With r2SCAN, we obtain for Ba$_{4}$Al$_{3}$B$_{3}$O$_{13}$ [P$\bar{4}$3n] a theoretical density of 4.19 g cm⁻³ and a cohesion energy of 6.26 eV per atom.
Calculations on Li4PtN2 [Immm] with r2SCAN yield a theoretical density of 4.57 g cm⁻³ and a cohesion energy of 3.48 eV per atom.
With HSE06, we obtain for TlCu3S2 [P-3m1] a net magnetic moment μ of 0.00 μ_B/atom.
Calculations on CuIrF$_{7}$ [C2/m] with r2SCAN yield a theoretical density of 4.55 g cm⁻³, a ΔE vs. competing phases of 11 meV per atom and a cohesion energy of 3.60 eV per atom.
Calculations on Lu$_{2}$Hf$_{2}$O$_{7}$ [P$\bar{1}$] (nonmagnetic calculation) with r2SCAN yield a calculated E$_{g}$ of 4.39 eV.
Calculations on scheelite-type RbTcO4 [I41/a] with r2SCAN yield a formation energy of -1.85 eV per atom.
When NaLiCO3 (P1) is measured, the volume is 10.78 Å³/atom (295 K, diffraction). Calculations on NaLiCO$_{3}$ [P$\bar{6}$] with HSE06 yield a volume per atom of 10.9 Å3/atom.
Calculations on Mo$_{3}$N$_{4}$S$_{7}$Cl$_{4}$ [P1] (nonmagnetic calculation) with r²SCAN+rVV10 yield a volume per atom of 23.8 Å3/atom.
Calculations on MgNiZn [Imma] with r2SCAN yield a net magnetic moment μ of 0.00 μ_B/atom.
With r²SCAN+rVV10, we obtain for LaAgO2 [R-3m] a theoretical density of 6.02 g cm⁻³, a ΔE vs. competing phases of 63 meV per atom and a cohesion energy of 5.65 eV per atom.
With r2SCAN, we obtain for Li$_{8}$LaC [C2/m] (nonmagnetic calculation) a formation energy of -0.03 eV per atom.
With PBE+U, we obtain for K$_{2}$MnPoO$_{6}$ [Fm$\bar{3}$m] a calculated E$_{g}$ of 0.00 eV.
Calculations on Li$_{2}$Co$_{2}$GeS$_{5}$ [C2] with a study of an altermagnet's splitting in HSE06 (with PBEsol's k-mesh correction) yield an average altermagnetic spin splitting (HSE06) of 0.064 eV.
With r2SCAN, we obtain for Li$_{2}$VO$_{2}$ [P$\bar{3}$m1] a maximum on-site magnetic moment of 2.15 Bohr magnetons, a net magnetization of 0.00 T and an energy of the lowest non-ferromagnetic order relative to the ferromagnetic state of -219 meV per magnetic atom.
With PBEsol+DMFT at 600 K, we obtain for Rb$_{2}$LiMoCl$_{6}$ [P$\bar{6}$m2] (double counting: following, kelvin: 600) a proportion of states on the magnetic ions at that gap's poorer edge of 75 %.
With r2SCAN, we obtain for TaMnSi [Pnma] a theoretical density of 10.53 g cm⁻³, a cohesion energy of 5.87 eV per atom and a density of states at the Fermi level of 0.249 per eV per atom.